Simulation summary

[DFT (PBEsol)] antimonic oxide (Sb₂O₅) [C2/c]: ΔHf = -1.30 eV atom⁻¹; vs experimental value: formation enthalpy -971.9 kJ/mol (298 K, Barin thermochemical tables)
[hybrid DFT (HSE06)] NaNCO [R3m]: volume per atom = 14.5 Å^3/atom; vs experimental value: volume 13.93 Å³/atom (diffraction)
[DFT (PBEsol)] ZrAuGa [P6̄m2]: ΔHf = -0.67 eV atom⁻¹
[SevenNet-0 (machine-learned potential)] Re4CoNiSn6 [Immm]: elastic-constant Debye temperature TD = 166.5 K
[WC] ScHfNO₂ [I2₁2₁2₁] (remark: doubtful: it includes the strain energy of another functional's geometry): ΔHf = -2.98 eV atom⁻¹
[DFT (r2SCAN)] orthorhombic zinc germanium dinitride [Pna2₁]: total (electronic + ionic) dielectric constant = 10.0
[DFT (PBEsol)] Sr₂CaO₃ [P3̄m1]: C13 = 59.67 GPa, C33 = 183.0 GPa, C44 = 68.71 GPa, ν (Hill average) = 0.236, longitudinal wave speed cL in a polycrystal = 6.327 km/s, polycrystalline transverse sound velocity = 3.720 km/s
[r2SCAN+rVV10] Mg4PtAu3Ga2 [C2]: computed bandgap energy = 0.00 eV
[DFT (PBEsol)] calcium selenate (CaSeO₄) [I4₁/amd]: lowest optical-branch frequency at the BZ center (negative for an imaginary mode) = 59.00 cm⁻¹, ε∞ (isotropic average) = 3.051, lattice thermal conductivity (κxx + κyy + κzz)/3 at room temperature = 4.970 W/m·K, κ_lat ⊥ c at room temperature = 4.294 W/m·K, lattice thermal conductivity κL along c at room temperature = 6.324 W/m·K, average κL at room temperature (isotopically pure) = 5.006 W/m·K
[sX-LDA] diniobium pentoxide (Nb₂O₅) [Fdd2]: computed smallest valence-to-conduction band gap at the same k-point = 5.377 eV; vs experimental value: Nb2O5 (orthorhombic, Pbam): band gap 3.5 eV
[WC] Ta₂GaC [R3m]: DOS near EF (about ±0.2 eV) = 0.348 states/eV per atom, mean Fermi velocity ⟨vF⟩ = 5.488 10⁵ m/s
[DFT (PBEsol)] Cr₂RuIr₅ [I4/mmm]: bulk modulus B0 = 343 GPa
[PET-OMat-S (machine-learned potential)] NbRh3 [Pm-3m]: ΔHf = -0.51 eV atom⁻¹
[DFT (r2SCAN)] PbZrP₂O₈ [P3̄m1], on the lattice of BaZrP2O8: lowest optical-branch frequency at the BZ center (negative for an imaginary mode) = -82.29 cm⁻¹
[r2SCAN+D3(BJ)-ATM] Ba₃B₂Hf₃O₁₂ [P6̄2m] (remark: doubtful): directionally averaged hole effective mass (harmonic mean) = 2.737 m₀
[hybrid DFT (HSE06)] Hf₃Sc₃Ru₄Ga₂ [I4/mmm]: bulk modulus B0 = 151 GPa
[vdW-DF2] Bi2In2S [R-3m]: volume per atom = 33.1 Å^3/atom
[DFT (r2SCAN)] Nb₃In [Cmmm]: electron-phonon coupling constant λ = 0.784, electron mean free path (EMFP) at room temperature = 3.634 nm
[PET-OMAD-S (machine-learned potential)] ordered Mg₀.₅Hg₀.₅S₀.₂₅Se₀.₇₅ [P3m1], -2% biaxial strain in the (10-10) plane (remark: without LO-TO splitting): highest-frequency Γ mode without LO–TO splitting = 343 cm⁻¹
[r2SCAN+D3(BJ)] Cs3NbSe3Te [R3m]: total (electronic + ionic) dielectric constant = 7.7
[PET-OMat-S (machine-learned potential)] NbRh₃Ga₂ [P4/mmm]: bulk modulus B0 = 195 GPa
[DFT (r2SCAN)] chalcopyrite BeCN₂: volume per atom = 6.1 Å^3/atom
[DFT (r2SCAN)] AlSb [F-43m], -3% uniaxial strain along [111]: a-axis lattice constant = 6.150 angstrom, density ρ = 4.252 g/cm3, average nearest-neighbor distance = 2.639 angstrom, shortest Sb nearest-neighbour distance = 2.639 angstrom, distance from Sb to its farthest first-shell neighbor = 2.671 angstrom, mean transverse normal strain = 0.653 %; vs experimental value: unstrained AlSb (sphalerite, F-43m): a = 6.136 Å (298 K); unstrained AlSb (zincblende, F-43m): density 4.25 g/cm³
[DFT (r2SCAN)] Cs2SnCl4Br2 [I4/mmm] (remark: without LO-TO splitting): highest-frequency Γ mode without LO–TO splitting = 289 cm⁻¹
[GFN1-xTB (tight binding)] Cu₂ZnI₄ [I4̄2m]: C13 = 14.67 GPa, C33 = 32.55 GPa, C44 = 15.21 GPa, ν (Hill average) = 0.251, longitudinal wave speed cL in a polycrystal = 2.646 km/s, polycrystalline transverse sound velocity = 1.525 km/s
[DFT (r2SCAN)] Ba₃La₄S₉ [R3]: density ρ = 4.033 g/cm3, average nearest-neighbor distance = 2.904 angstrom, a-axis lattice constant = 7.473 angstrom, unit-cell parameter c = 32.08 angstrom, avg. 1NN shell distance (S site) = 3.023 angstrom
[PET-OMat-S (machine-learned potential)] ordered In₀.₄Ga₀.₂Al₀.₄Sb [R3m]: G_Hill = 22.52 GPa, Hill Young's modulus EH = 57.31 GPa, C11 = 75.49 GPa, C12 = 27.51 GPa, C13 = 22.09 GPa, C33 = 83.25 GPa
[hybrid DFT (HSE06)] InHI [Immm]: computed bandgap energy = 1.94 eV
[DD-RSH-CAM] ilmenite-type calcium metastannate: computed smallest valence-to-conduction band gap at the same k-point = 6.672 eV
[DFT (r2SCAN)] ordered Mg₃Al₀.₅Ga₀.₅ [P4/mmm]: density ρ = 2.482 g/cm3, average nearest-neighbor distance = 3.054 angstrom, a-axis lattice constant = 4.328 angstrom, unit-cell parameter c = 8.663 angstrom, average nearest-neighbor distance at the 12-coordinate Ga site = 3.055 angstrom
[HSEsol] Hf2ZrTe5Se [Cm]: computed bandgap energy = 0.00 eV
[DFT (r2SCAN)] Ni₃Sb [Pm3̄m]: ΔHf = -0.09 eV atom⁻¹; vs experimental value: Ni3Sb (δ, Pmmn): formation enthalpy -75.3 kJ/mol